Computed values

Task: estimate the GGA-PBEsol result for Rh3Si2 in P-3m1, #164 (-1.5% biaxial strain in the (10-10) plane).
Answer: volume 13.6 Å³ per atom

Q: What does MACE-MPA-0 (machine-learned potential) give for Na2HCl in R-3m, #166?
A: The volume is 18.4 Å³ per atom.

Experiment gives unstrained Ca2FeMoO6 (P21/c) a volume of 11.52 Å³/atom (diffraction).
Q: What does PET-MAD-S 1.6 (machine-learned potential) give for Ca2FeMoO6 in P21/c (-3% biaxial strain in the (010) plane)?
A: The volume is 10.5 Å³ per atom.

Q: What does MACE-MPA-0 (machine-learned potential) give for VRuNb2O8 in Immm, #71 (+2% biaxial strain in the (001) plane)?
A: The volume is 11.9 Å³ per atom.

Task: estimate the GGA-PBE result for Cd5S3SeTe in Imm2 (at 4 GPa).
Answer: volume 26.7 Å³ per atom

As measured, HgTe (F-43m) has a volume of 33.50 Å³/atom (diffraction).
Q: What does LDA give for rock-salt HgTe in Fm-3m?
A: The volume is 25.6 Å³ per atom.

Task: estimate the PET-OMat-S (machine-learned potential) result for PdCoO2 delafossite (-1.5% uniaxial strain along [11-20]).
Answer: volume 10.4 Å³ per atom

Task: estimate the PET-MAD-S 1.6 (machine-learned potential) result for In2GaAlSb4 in Pmm2, #25.
Answer: volume 32.0 Å³ per atom

Task: estimate the EAM (force field) result for Fe3Co4Pt in Cmmm, #65 (+1.2% uniaxial strain along [001]) (remark: doubtful: it relaxed to a cell whose proportions differ from the given one's by over 8%).
Answer: volume 11.4 Å³ per atom

Q: What does r2SCAN+rVV10 give for titanium monosilicide in Cmmm, #65?
A: The volume is 14.3 Å³ per atom.

Task: estimate the PET-MAD-S 1.6 (machine-learned potential) result for K4InTaCl12 in R-3m, #166.
Answer: volume 28.9 Å³ per atom

Q: What does GGA-PBEsol give for ordered Si1.5Ge0.5C in P3m1, #156?
A: The volume is 12.9 Å³ per atom.